hcp cobalt(0001) surface in P63/mmc, thickness t = 13.9 Å
functional: GGA-PBEsol
electronic density of states near the Fermi level (within about 0.2 eV): 0.863 states/eV per atom
spin polarisation in the vicinity of the Fermi level: -63.77 %
maximum atom-resolved spin moment: 1.689 Bohr magnetons

orthorhombic tricobalt boride(001) surface in Pnma, thickness t = 8.7 Å
functional: GGA-PBEsol
electronic density of states near the Fermi level (within about 0.2 eV): 1.066 states/eV per atom
spin polarisation in the vicinity of the Fermi level: -55.94 %
maximum atom-resolved spin moment: 1.552 Bohr magnetons

atokite (Pd3Sn), (111) facet, thickness t = 4.7 Å
functional: GGA-PBE
surface energy: 1.11 J m⁻²

cubic Ni5Zr in F-43m, neutral Ni vacancy defect (6-fold site), supercell size: 24 atoms
functional: GGA-PBE
total magnetization of the cell: 3.72 Bohr magnetons
maximum atom-resolved spin moment: 0.344 Bohr magnetons

triclinic Na4Se6SnZr in P1
functional: GGA-PBEsol
average volume per atom: 24.5 Å^3/atom

monoclinic MoTe4W in Cm, sheet, 2-layer slab
functional: SevenNet-0+D3(BJ) (machine-learned potential)
cleaving energy: 0.61 J m⁻²

diamond cubic Si in Fd-3m
functional: SevenNet-0 (machine-learned potential)
average volume per atom: 20.4 Å^3/atom
experiment: volume = 20.02 Å³/atom (diffraction)

rhombohedral MgSiTe3 in R3m, Bi dopant on a Si site, 1 out of 7
functional: r²SCAN
remark: doubtful: it includes the strain energy of another functional's geometry
substitutional energy: -0.15 eV

chalcopyrite As2BeSi(110) surface, thickness t = 15.1 Å
functional: r²SCAN
E_vac − E_VBM: 5.41 eV

tetragonal Ga3Zr(100) surface in I4/mmm, thickness t = 3.9 Å
functional: r²SCAN
electronic density of states near the Fermi level (within about 0.2 eV): 0.631 states/eV per atom

MnP-type NiSi in Pnma, (001) surface, 14.0 Å film
functional: GGA-PBEsol
electronic density of states near the Fermi level (within about 0.2 eV): 0.408 states/eV per atom

tetragonal O12Pb2SnSr2Ti2Zr in I4mm
functional: GGA-PBEsol
average volume per atom: 13.0 Å^3/atom

CuPt-ordered As2GaIn
functional: GGA-PBE
length of lattice vector a: 4.222 Å
lattice parameter c: 20.76 Å

cubic carbon(110) surface in Fd-3m, 18.9 Å thick hydrogen-passivated film
functional: r²SCAN
EA: 0.58 eV

hexagonal MoS4Zr in P-6m2, vanadium dopant on a Zr site, 1 out of 4
functional: PBE+D3(BJ)
electronic density of states near the Fermi level (within about 0.4 eV): 0.248 states/eV per atom
spin polarisation in the vicinity of the Fermi level: 37.11 %
total magnetization of the cell: 1.266 Bohr magnetons
maximum atom-resolved spin moment: 0.826 Bohr magnetons

trigonal AsO6PbSb in P312
functional: GGA-PBEsol
mh* (harmonic average over directions): 0.639 mₑ
shear modulus (VRH average): 50.43 GPa
VRH-averaged elastic modulus E: 131.6 GPa
highest zone-center phonon frequency of the computed cell: 671.5 1/cm
energy relative to the composition-weighted average of PbSb2O6 and PbAs2O6 in their P-31m forms: 13.17 meV/atom
polycrystalline Poisson's ratio ν (Hill average): 0.304